First-principles data

Formula; Symmetry; Case; measured; Functional; Result
rutile GeO2; P42/mnm; -; band gap = 4.68 eV (rutile, 10 K, optical absorption); hybrid DFT (HSE06); calculated Eg (direct) 3.571 eV
MnFe2Co; P2/m; (001) biaxial strain, ε = -2%; -; MEAM (force field); "strain energy per atom 9.444 meV/atom; avg. in-plane stress (+ = tension) -6.635 GPa"
LiPO2H2; C2/m; -; -; DFT (LDA); effective mass of electrons 1.07 m0
GaBP2; P-4m2; -; -; DFT-PBE; "isotropic aggregate VS 4.630 km/s; Debye temperature from elastic constants 605.6 K"